Calculated properties

compound; space group; case; observed; functional; remark; result
B1 ZrN; -; +1.6% biaxial strain in the (110) plane, other dimensions held; unstrained ZrN (Fm-3m): electron–phonon coupling constant = 0.627 (by McMillan's formula from the critical temperature); r²SCAN; -; "EPC constant λ 0.919; mean free path l_e of conduction electrons at 300 K 4.146 nm"
YGe3; Cmcm, No. 63; +2% uniaxial strain along [010]; -; HSE03; -; lowest ω_opt(Γ) (< 0 if imaginary) 60.57 1/cm
ordered BaAl0.5Ga1.5O4; P1, No. 1; -; -; GGA-PBEsol; -; average electron effective mass 0.39 mₑ
Al2S3; I41md, No. 109; -; Al2S3 (α, P61): band gap = 4.1 eV (300 K); HSE; -; calculated bandgap 4.2 eV
ordered InPSTe0.5Se2.5; P1, No. 1; -; -; SCAN+rVV10; -; average electron effective mass 0.83 mₑ
ordered LaZnAs0.75P0.25; Imm2, No. 44; -; -; DFT-LDA; doubtful: it includes the strain energy of another functional's geometry; mixing energy relative to LaZnAs and LaZnP in the P63/mmc structure 3.371 meV per atom
YInSe3; P3m1; -; -; rev-vdW-DF2; -; "m_h* (harmonic average over directions) 0.499 mₑ; isotropic shear modulus μ (Hill approximation) 15.92 GPa; Hill Young's modulus E_H 41.20 GPa; elastic stiffness c11 72.60 GPa; elastic stiffness c12 27.42 GPa"
Sr4PbTe4Se; Cm, No. 8; -; -; HSE; doubtful: it includes the strain energy of another functional's geometry; mixing energy relative to Sr4PbSe5 and Sr4PbTe5 in the I4/m structure 11.72 meV per atom
Cs2BaCd2Se4; C2/m, No. 12; +3.6% uniaxial strain along [100], other dimensions held; -; HSE; -; calculated bandgap 2.4 eV
FrAgCuPo2; I-4m2, No. 119; -; -; r²SCAN; without LO-TO splitting; highest phonon wavenumber at q = 0 (without LO–TO splitting) 129 1/cm
NbFeP; F-43m; on the lattice of NbFeAs; -; revTPSS; -; net magnetic moment μ 0.0 μB/atom
CaMn2Ge2; Fmmm; -; -; r²SCAN; -; "a-axis length 5.943 Å; b-axis lattice constant 5.948 Å; cell length c 10.95 Å; ρ 5.067 g/cc; nearest-neighbor distance averaged over all atoms 2.688 Å; Mn–neighbour distance averaged over the 4 closest atoms 2.550 Å"